First-principles data

1. Pt3TeS5 (Cm), +3% uniaxial strain along [010], other dimensions held: rVV10 (remark: without LO-TO splitting) highest zone-center phonon 323 cm-1
2. BaCuSnSb (Cmcm): PBEsol formation energy -0.55 eV/atom
3. Sc3VO4Br4 (Fmm2), at 6 GPa: HSE06+D3(BJ) magnetic moment 0.17 μB/atom
4. AgBS2 (I-42d), -3% biaxial strain in the (001) plane: PBEsol energy relative to the unstrained cell 11.07 meV/atom, mean in-plane stress, positive in tension -3.849 GPa
5. Sr2CaSnTe4 (P2/m): r2SCAN hole mass (harmonic mean over directions) 0.793 m_e
6. AlInSiS (Cc): r2SCAN mean electronic relative permittivity 9.356, long-wavelength refractive index (mean over directions) 3.059
7. WMoRuCu (Pmm2): HSE06 transverse speed of sound in a polycrystal 2.481 km/s, elastic Debye temperature 345.0 K
8. RbCl3 (R-3m): MACE-MPA-0+D3(BJ) (machine-learned potential) formation energy -1.22 eV/atom
9. LuAuO2 (R-3m): PBEsol (remark: doubtful: two programs disagree under PBEsol) calculated band gap 2.34 eV
10. Sc2NiIr (Cmmm): PBEsol (remark: doubtful: it relaxed to a cell whose proportions differ from the given one's by over 8%) density of states within about 0.4 eV of the Fermi level 0.522 states/eV per atom, highest zone-centre vibration of the computed cell 288.3 cm⁻¹
11. CaPtAu2 (P4/mmm): rev-vdW-DF2 (remark: without LO-TO splitting) highest zone-center phonon 244 cm-1
12. CdHgZnS3 (P3m1): PBEsol hole mass (harmonic mean over directions) 0.176 m_e, shear modulus (Hill average) 19.83 GPa, Young's modulus (Hill average) 53.97 GPa, elastic constant C11 92.22 GPa, elastic constant C12 47.43 GPa
13. MnGaGe (P4/nmm), +1.5% shear strain between [110] and [001]: LDA magnetic moment 0.67 μB/atom [expt.: unstrained MnGaGe (P4/nmm): saturation moment per atom 0.5533 μB (4.2 K, saturation magnetization)]
14. HfSnO4 (Cmmm), +0.5% biaxial strain in the (001) plane: r2SCAN longest distance from O to its first shell of neighbours 2.091 Å, strain normal to the (001) plane -0.321 %
15. SrInFeF6 (P3m1): r2SCAN+rVV10 hole mass (harmonic mean over directions) 1.965 m_e, largest spin moment on one atom 4.123 μB
16. fergusonite lutetium niobate: PBEsol formation energy -3.20 eV/atom
17. CsCdInBr2Cl4 (C2): r2SCAN static dielectric constant 6.4
18. VOCl2Br (C2/m): r2SCAN+D3(BJ) calculated smallest direct gap 1.282 eV
19. WC-type hafnium monosulfide, +1.2% biaxial strain in the (11-20) plane: LDA (VWN) density of states within about 0.2 eV of the Fermi level 0.068 states/eV per atom
20. Rh2Cu3Al3 (P-62m): optB88-vdW volume 13.9 Å³/atom
21. V3Se2 (I4/mmm): LDA (remark: without LO-TO splitting) highest zone-center phonon 371 cm-1
22. LaTi2SnC (P4/mmm): SCAN+rVV10 (remark: doubtful: the cells may be in different spin or electronic states, so their differences needn't come from the stated change) density of states within about 0.2 eV of the Fermi level 0.680 states/eV per atom
23. VZn3 (Pm-3m): TM density of states within about 0.2 eV of the Fermi level 0.484 states/eV per atom, mean Fermi velocity 3.711 10⁵ m/s
24. HfTiSe2Te2 (P2/m): r2SCAN+D3(BJ) bulk modulus 30 GPa